Calculated properties

r²SCAN gives BaZn<sub>2</sub>Si (Cmcm, no. 63) a calculated bandgap energy of 0.00 eV.
LDA predicts that YSbSe<sub>3</sub> (Cc, no. 9) (in the unit cell of BiSbSe<sub>3</sub>) has a calculated bandgap energy of 0.41 eV.
HSE gives K<sub>2</sub>MgCl<sub>2</sub>I<sub>2</sub> (I4/mmm, no. 139) a calculated bandgap energy of 4.71 eV.
MS2 gives KTlBr2 (R-3m) (on the lattice of KTlI2) a calculated bandgap energy of 3.65 eV.
PBEsol+DMFT predicts that Ti2Co3Mg2 (R3m) has a calculated bandgap energy of 0.00 eV.
optPBE-vdW predicts that ordered In<sub>0.5</sub>Ga<sub>0.5</sub>P<sub>0.25</sub>Sb<sub>0.75</sub> (P3m1, no. 156) (under biaxial strain of -2.4% in the (0001) plane) has a calculated bandgap energy of 0.00 eV.
HSE predicts that Nb3Ru4In (R-3m) (+1.5% biaxial strain in the (0001) plane) has a calculated bandgap energy of 0.00 eV.
HSEsol predicts that SrCaTe4 (P4/nbm) (+0.8% uniaxial strain along [110]) has a calculated bandgap energy of 0.72 eV.
LDA predicts that Ba<sub>5</sub>P<sub>4</sub> (Cmce, no. 64) has a calculated bandgap energy of 0.76 eV.
HSEsol+SOC gives SrSiCl6 (Fm-3m) a calculated bandgap energy of 3.97 eV.
GGA-PBEsol predicts that Pt<sub>3</sub>Ir<sub>2</sub>CuAl<sub>6</sub> (Cmmm, no. 65) has a calculated bandgap energy of 0.00 eV.
r²SCAN gives MnRu (Imma, no. 74) a calculated bandgap energy of 0.00 eV.
PBE0 gives C<sub>16</sub>H<sub>4</sub>Cl<sub>4</sub>N<sub>4</sub> (P-1, no. 2) (under biaxial strain of -0.5% in the (001) plane) a calculated bandgap energy of 2.95 eV.
Hartree-Fock gives Sb<sub>2</sub>Se<sub>2</sub>Te (R3m, no. 160) (+3.6% shear deformation between [11-20] and [0001]) a calculated bandgap energy of 4.59 eV.
HSE12 predicts that Rb<sub>2</sub>PbSe<sub>2</sub> (Ibam, no. 72) has a calculated bandgap energy of 2.20 eV.
HSE gives Zr<sub>3</sub>As<sub>4</sub> (I-43d, no. 220) (uniaxial strain ε = -0.8% along [001]) a calculated bandgap energy of 0.00 eV.
LAK predicts that Ca<sub>2</sub>ScBiO<sub>6</sub> (Fm-3m, no. 225) has a calculated bandgap energy of 3.34 eV.
HSE predicts that HfTi<sub>2</sub>Cr<sub>2</sub>N<sub>5</sub> (R3m, no. 160) (under biaxial strain of +1.6% in the (0001) plane) has a calculated bandgap energy of 0.00 eV.
HSE predicts that KCdFBrCl (Cm) has a calculated bandgap energy of 4.72 eV.
r²SCAN predicts that ordered Ta<sub>0.5</sub>Nb<sub>0.5</sub>Ir<sub>3</sub> (P-6m2, no. 187) (under biaxial strain of +4.5% in the (0001) plane) has a calculated bandgap energy of 0.00 eV.
HSE gives Ga<sub>5</sub>N<sub>3</sub>O<sub>3</sub> (Pmm2, no. 25) (in the unit cell of Al<sub>5</sub>N<sub>3</sub>O<sub>3</sub>) a calculated bandgap energy of 3.54 eV.
evGW0@r²SCAN gives ordered Mg<sub>0.25</sub>Zn<sub>0.5</sub>Hg<sub>0.25</sub>Te (I-4, no. 82) a calculated bandgap energy of 2.06 eV.
HSE predicts that Mg2SeTe (Pmc21) (Pm order with 67% unlike pairs) (remark: doubtful: a label or description may not fit the structure that was computed) has a calculated bandgap energy of 3.10 eV.
In experiments on Ba3SiO (orthorhombic inverse perovskite, Pnma), the band gap is 0.62 eV (ceramic, 300 K, diffuse reflectance). LC-ωPBE predicts that Ba3SiO (Pm-3m) has a calculated bandgap energy of 3.62 eV.